Calculated properties

1. PtNi$_{3}$AuZn$_{3}$ (P$\bar{4}$m2), +0.8% (100) biaxial strain: PET-OMat-S (machine-learned potential) E(ε) − E(0) 0.677 meV atom⁻¹, average in-plane stress (tensile positive) 1.021 GPa
2. V$_{3}$GaO$_{6}$ (R3): MACE-MPA-0 (machine-learned potential) (remark: doubtful; without LO-TO splitting) top zone-centre optical mode 725 1/cm
3. WN (P63mc), started as wurtzite: DFT-PBEsol density 14.23 g/cm³, nearest-neighbor distance averaged over all atoms 1.986 Å, cell parameter a 2.887 Å, lattice parameter c 6.398 Å, min. NN distance for W 1.986 Å; vs experiment: WN (phase not stated): density = 15940 kg/m³
4. ordered Mg$_{0.5}$Zn$_{0.5}$O (Cm), +1% (010) biaxial strain: rigid-ion Morse (force field) mean atomic volume 11.9 A^3/atom
5. NaSb (P63/mmc): PET-OMat-S (machine-learned potential) ΔH$_{f}$ 0.31 eV atom⁻¹; vs experiment: NaSb (P21/c): formation enthalpy = -66.2 kJ/mol
6. GaN, uniaxial ε_[1$\bar{1}$00] = +2.4%, ε$_{⊥}$ = 0: GW (G0W0 from PBEsol) calculated energy gap 2.83 eV; vs experiment: unstrained GaN (hexagonal, P63mc): band gap = 3.5 eV (0 K)
7. trigonal Te (P3$_{1}$21), +3% (0001) biaxial strain: DFT (LDA) mean atomic volume 32.5 A^3/atom; vs experiment: unstrained Te (P3121): volume = 33.94 Å³/atom (diffraction)
8. AlN, +1.5% axial strain in the [11$\bar{2}$0] direction: MACE-MPA-0+D3(BJ) (machine-learned potential) mean atomic volume 10.5 A^3/atom; vs experiment: unstrained AlN (P63mc): volume = 10.43 Å³/atom (diffraction)
9. Ag2SeP (R-3m): DFT-PBE N(E) within ~0.2 eV of E$_{F}$ 0.539 states/eV per atom, average band velocity magnitude at E$_{F}$ 6.740 10⁵ m/s
10. In$_{2}$GaSb$_{3}$ (Imm2): DFT-PBEsol incompressibility 45 GPa
11. β-Mg$_{3}$As$_{2}$: DFT-PBE (remark: doubtful: the k-points may have missed a band edge, or a crossing of bands) CBM effective mass 0.08 mₑ
12. NbCrC (P4/nmm): DFT-PBEsol N(E) within ~0.2 eV of E$_{F}$ 0.551 states/eV per atom
13. Ge$_{2}$Ga$_{2}$Te$_{5}$ (P$\bar{3}$m1): DFT (LDA) mean atomic volume 25.9 A^3/atom
14. orthorhombic BaTiO$_{3}$, biaxially strained by +1% in the (001) plane, cell otherwise fixed: PBE+U calculated min. direct gap 3.262 eV; vs experiment: unstrained BaTiO3 (P4mm): smallest direct gap = 3.05 eV (298 K, optical absorption)
15. SnPb$_{3}$Se$_{2}$Te$_{2}$ (Pm): PET-OMat-S (machine-learned potential) (remark: doubtful: it includes the strain energy of another functional's geometry) ΔH$_{f}$ -0.44 eV atom⁻¹
16. CdSnSe2 (P-6m2): r²SCAN+rVV10 ΔH$_{f}$ -0.33 eV atom⁻¹
17. WCrP$_{2}$I$_{2}$ (P$\bar{6}$m2): LDA (VWN) N(E) within ~0.2 eV of E$_{F}$ 0.641 states/eV per atom
18. ZnCl$_{2}$, two-dimensional crystal: PBE+D3(BJ) VBM depth below vacuum 7.93 eV
19. Sr$_{2}$HfPbO$_{6}$ (Fm$\bar{3}$m): DFT (LDA) mean atomic volume 14.0 A^3/atom
20. Ti$_{4}$CoNiCu$_{2}$ (P4mm), +2.4% (110) biaxial strain: DFT-PBE calculated energy gap 0.00 eV
21. Ge2Au2Te5 (P-3m1): r²SCAN+rVV10 (remark: doubtful) N(E) within ~0.2 eV of E$_{F}$ 0.392 states/eV per atom
22. CoPd (P3m1), -1% (11$\bar{2}$0) biaxial strain: MEAM (force field) mean atomic volume 13.0 A^3/atom
23. BN (P-6m2), -1.6% biaxial strain in the (0001) plane: rev-vdW-DF2 cell parameter a 2.470 Å, lattice parameter c 6.471 Å, density 2.410 g/cm³, nearest-neighbor distance averaged over all atoms 1.426 Å, shortest center-to-vertex distance in the N coordination polyhedron 1.426 Å, longest N bond length in the first coordination shell 1.426 Å; vs experiment: unstrained BN (c-BN, diamond-like, F-43m): density = 3.43 g/cm³; unstrained BN (α-BN, graphite type, P-6m2): a = 2.504, c = 6.674 Å
24. GaSi$_{3}$ (Fm$\bar{3}$m): DFT-PBE mean atomic volume 15.7 A^3/atom